{"formula": "monoclinic AuCl₃", "sg": "P2₁/c", "measured": "volume = 26.81 Å³/atom (diffraction)", "xc": "r²SCAN+rVV10", "average volume per atom [A^3/atom]": 25.6}
{"formula": "CaVO3", "sg": "P21/c", "xc": "r²SCAN+U", "site magnetic moment (max.) [Bohr magnetons]": 0.75, "saturation magnetization [T]": 0.00, "ferromagnetic stabilization energy relative to the lowest competing magnetic order [meV per magnetic atom]": -2.6}
{"formula": "tetragonal Cs₂Hg₆S₇", "sg": "P4₂nm", "measured": "band gap = 1.64 eV (direct)", "xc": "HSEsol", "calculated energy gap [eV]": 1.17}
{"formula": "tetragonal Ti₈Ni₈In₃", "sg": "P4/m", "xc": "r²SCAN", "ΔEf [eV atom⁻¹]": -0.31}
{"formula": "monoclinic Sr₃Zn₂As₄", "sg": "C2/m", "xc": "r²SCAN+rVV10", "calculated energy gap [eV]": 0.00}
{"formula": "WOsAl2Si2", "sg": "P4/mmm", "xc": "r²SCAN", "bulk elastic modulus [GPa]": 216}
{"formula": "2H-AgAlO₂", "xc": "r²SCAN", "ΔEf [eV atom⁻¹]": -2.18}
{"formula": "tetragonal Cs₂Ca₂BrCl₅", "sg": "I422", "xc": "r²SCAN", "r2SCAN high-frequency relative permittivity": 2.72}
{"formula": "orthorhombic CsLiBeTe₂", "sg": "Cmme", "xc": "r²SCAN+rVV10", "volumetric mass density [g/cm^3]": 4.56, "decomposition energy (negative if stable) [meV atom⁻¹]": -39, "cohesive energy (E_coh) [eV atom⁻¹]": 3.25}
{"formula": "orthorhombic SrGa₂S₄", "sg": "Fddd", "xc": "r²SCAN", "ΔEf [eV atom⁻¹]": -1.38}
{"formula": "rhombohedral Cu₃Au₃Ge", "sg": "R3̄m", "xc": "r²SCAN", "volumetric mass density [g/cm^3]": 13.37, "decomposition energy (negative if stable) [meV atom⁻¹]": 107, "cohesive energy (E_coh) [eV atom⁻¹]": 3.63, "DOS(EF) [per eV per atom]": 0.36}
{"formula": "monoclinic MnB₂O₄", "sg": "C2/c", "xc": "HSE06", "HSE06 band gap [eV]": 5.88}